DFT results

Within GGA-PBEsol, AuPd5As in P4/mmm is found to have an elastic stiffness c33 of 246.7 GPa, an elastic stiffness c44 of 63.68 GPa, an isotropic Poisson ratio (VRH) of 0.362, a speed of sound (longitudinal, polycrystalline) of 4.566 km s⁻¹, an aggregate shear-wave velocity VS of 2.121 km s⁻¹ and a θD^el of 284.9 K.
Within r²SCAN, MgGa2Si2 in I4/mmm (on the lattice of MgGa2Al2) is found to have an avg. NN distance rNN of 2.644 Å and an average distance from the Si site to its 8 nearest neighbors of 2.728 Å.
KRhSe2 in R3m (+1.5% biaxial strain in the (0001) plane) was studied in TASK, where its calculated bandgap equals 1.35 eV.
TaPt2 in Cmcm was studied in HSE12s (remark: doubtful: it includes the strain energy of another functional's geometry), where its relative energy vs. the I4/mmm polymorph equals -1.50 meV atom⁻¹.
Within optB86b-vdW, Ti2CSi in P63/mmc (+1% biaxial strain in the (0001) plane) is found to have an atomic volume of 13.0 Å³ per atom.
Within HISS, Au8Mn3Cu in C2/m is found to have an electronic DOS in a window of about ±0.4 eV centered on the Fermi energy of 0.279 states/eV per atom, a spin polarization near EF of -14.16 % and a maximum site-projected spin moment of 4.574 Bohr magnetons.
Within HLE17, BeCu2SiTe4 in I-4 is found to have a calculated bandgap of 0.97 eV.
Within GGA-PBEsol, β-CuCNS in P63mc (-0.5% biaxial strain in the (10-10) plane) (remark: without LO-TO splitting) is found to have a top zone-centre optical mode of 2174 1/cm. Measurements on unstrained CuCNS (3-layer polytype, R3m) find a highest zone-centre phonon of 2173 cm⁻¹ (powder, Raman).
W3TiSe4Te4 in Pmm2 was studied in rev-vdW-DF2 (remark: doubtful: it includes the strain energy of another functional's geometry), where its heat of formation equals -0.36 eV atom⁻¹.
Sr6AsN in C2/m (-2% uniaxial strain along [100]) was studied in GGA-PBEsol, where its softest optical mode frequency at q = 0 (negative if unstable) equals 50.97 1/cm.
Within r²SCAN, BaCo2O6 in P-31m is found to have a heat of formation of -1.42 eV atom⁻¹.
Within r2SCAN-L, KGaS2 in I4/mcm is found to have an atomic volume of 23.0 Å³ per atom.
Within GGA-PBEsol, ZrVNb2N4 in Pmm2 (on the lattice of ZrTaNb2N4) is found to have an electron-phonon coupling strength λ of 0.565 and a 300 K electron mean free path of 2.969 nm.
BaScCu2Ge2 in P-3m1 (on the lattice of BaYCu2Ge2) was studied in MS2, where its electronic DOS in a window of about ±0.2 eV centered on the Fermi energy equals 0.433 states/eV per atom.
Ga3PAsSb in C2221 was studied in GGA-PBEsol, where its electron effective mass equals 0.04 m_0.
TaRuCo in P63/mmc (+3% uniaxial strain along [0001]) was studied in GGA-PBEsol, where its electronic DOS in a window of about ±0.2 eV centered on the Fermi energy equals 0.661 states/eV per atom, its elastic strain energy equals 14.12 meV atom⁻¹ and its uniaxial tensile stress (negative in compression) equals 10.96 GPa.
CuIrGeS4 in Imma was studied in GGA-PBEsol, where its calculated bandgap equals 0.56 eV.
TiNbCu3Al in Amm2 was studied in HSE, where its electronic DOS in a window of about ±0.2 eV centered on the Fermi energy equals 0.397 states/eV per atom.
Within LDA, NaKInGaF6 in F-43m is found to have a bulk modulus of 61 GPa.
Within SevenNet-l3i5 (machine-learned potential), PtRhCu10 in C2/m is found to have an atomic volume of 12.4 Å³ per atom.
Be4ZnSe5 in I-4m2 was studied in PBEsol+U, where its calculated bandgap equals 2.41 eV.
Ti2Zr2BiSb in Cmcm was studied in HSEsol, where its atomic volume equals 20.7 Å³ per atom.
Within GGA-PBEsol, SrZnOTe in P63mc (-1.5% biaxial strain in the (10-10) plane) (remark: without LO-TO splitting) is found to have a top zone-centre optical mode of 578 1/cm.
Within GGA-PBEsol, Ta5Rh2 in I4/mmm (remark: without LO-TO splitting) is found to have a top zone-centre optical mode of 195 1/cm.
Pt3Au in Cmmm was studied in GGA-PBEsol (remark: doubtful), where its mean Fermi velocity ⟨vF⟩ equals 3.764 10⁵ m/s.
Within r²SCAN, TlCoCl3 in P63/mmc (-2.4% biaxial strain in the (10-10) plane) (remark: doubtful: the cells may be in different spin or electronic states, so their differences needn't come from the stated change) is found to have a softest optical mode frequency at q = 0 (negative if unstable) of -289.8 1/cm.
Within r2SCAN+D4, Zn5Se2Te3 in I-4m2 is found to have a calculated bandgap of 1.52 eV.
Within HLE16, Cd2CuInS4 in I-42m is found to have a directionally averaged hole effective mass (harmonic mean) of 0.878 m_0.
Ti3AlN4 in Pm-3m was studied in PET-OMAD-S (machine-learned potential), where its aggregate shear-wave velocity VS equals 5.915 km s⁻¹ and its θD^el equals 933.0 K.
ilmenite NiTiO3 in R-3 (-1.5% uniaxial strain along [0001]) was studied in GGA-PBEsol (remark: not the ground state), where its atomic volume equals 9.7 Å³ per atom. In the lab, unstrained NiTiO3 (R-3) shows a volume of 10.11 Å³/atom (diffraction).
Within MACE-MPA-0 (machine-learned potential), CdGa2O4 in Imma is found to have a θD^el of 453.5 K.
Y3RhZn2 in P4/mmm was studied in BEEF-vdW, where its atomic volume equals 22.2 Å³ per atom.